Calculated properties

## ZnO (No. 87)
DFT (PBEsol) results
calculated band gap E_g: 1.1 eV
observed: ZnO (P63mc): band gap 3.2 eV (bulk)

## Mg2H2O3 (No. 164), under uniaxial strain of -3% in the [11-20] direction, other dimensions fixed
HSE06+D3 results
calculated band gap E_g: 6.0 eV

## SnSi2 (No. 119), -1% isotropic strain within the (001) plane
B3LYP results
calculated band gap E_g: 1.5 eV

## TiAlH6 (No. 148), in the CrAlH6 lattice
DFT (LDA) results
calculated band gap E_g: 0.0 eV

## AgBi3Se6 (P-1)
HSE03 results
calculated band gap E_g: 0.0 eV

## TiCuAl2 (No. 119)
hybrid DFT (HSE06) results
calculated band gap E_g: 0.0 eV

## rock-salt AgCl
hybrid DFT (HSE06) results
remark: doubtful: the pseudopotential, basis or grid may have caused an error
calculated band gap E_g: 1.8 eV
observed: band gap 3.2 eV (298 K)

## Ca2La4CoNi3 (No. 8), +2% isotropic strain within the (001) plane
AM05 results
calculated band gap E_g: 0.0 eV

## Zr2N2O (No. 139)
TASK results
calculated band gap E_g: 2.5 eV

## 2H-GaS
GW (G0W0@r2SCAN) results
calculated band gap E_g: 2.7 eV
observed: band gap 2.58 eV (2H beta layered hexagonal, 300 K, optical absorption)

## KZn2BO3Cl2 (R32), +1.5% biaxial strain in the (0001) plane, other dimensions held
hybrid DFT (HSE06) results
calculated band gap E_g: 5.5 eV
observed: unstrained KZn2BO3Cl2 (R32): optical gap 6.42 eV (UV absorption edge)

## Ag3Tl2BiO6 (No. 12)
hybrid DFT (HSE06) results
calculated band gap E_g: 2.1 eV